Within r²SCAN+D4, orthorhombic stannous selenide (Pnma, orthorhombic) is found to have a static k value of 26. Experiment gives it a static permittivity of 45 (orthorhombic, distorted NaCl).
neodymium dititanate (Nd2Ti2O7) (P21, monoclinic) was studied in PBE0, where its static k value equals 36. Experiment gives it a static permittivity of 36.5 ((110) layered perovskite, at microwave frequency).
Within hybrid DFT (HSE06), YAlO3 (Pnma) is found to have a static k value of 17. Measurements on it find a static permittivity of 16 (298 K).
Within r²SCAN+D4, perovskite barium zirconium trisulfide (Pnma, orthorhombic) is found to have a static k value of 66. In the lab, BaZrS3 (Pnma) shows a static permittivity of 80 (distorted perovskite (GdFeO3 type), single crystal, impedance spectroscopy).
Within r²SCAN+D3, wurtzite zinc monosulfide is found to have a static k value of 8. Experiment gives ZnS (F-43m) a static permittivity of 8.9 (300 K, oscillator fit to infrared reflectivity).
Sr2YbNbO6 (P21/c) was studied in HSE06+D3, where its static k value equals 28. Experiment gives it a static permittivity of 31 (ceramic, microwave frequency).
Within r²SCAN+U, with HSE06's ε∞, clinopyroxene CaFeSi2O6 is found to have a static k value of 9. Experiment gives CaFeSi2O6 (C2/c) a static permittivity of 8.99 (hedenbergite, diopside type).
Within r²SCAN+D4, lanthanum dititanate (La2Ti2O7) (P21, monoclinic) is found to have a static k value of 57. Experimentally, it has a static permittivity of 60 (perovskite layer, ceramic).
Within r²SCAN0, yttrium gallium garnet (YGG) is found to have a static k value of 12. In the lab, it shows a static permittivity of 12.6 (garnet).
monoclinic magnesium wolframate was studied in r²SCAN+D3, where its static k value equals 13. Measurements on it find a static permittivity of 18 (298 K, eps22 component, 5-500 kHz).
strontium aluminum niobate (Sr2AlNbO6) (Fm-3m, cubic) was studied in r²SCAN+rVV10, where its static k value equals 24. In experiments on Sr2AlNbO6 (Fm-3m), the static permittivity is 31 (ceramic, microwave frequency).
Within r²SCAN0, BaGa2Ge2O8 (P21/c) is found to have a static k value of 7. In experiments on it, the static permittivity is 7 (P21/a, ceramic, at ~13 GHz, 98% dense).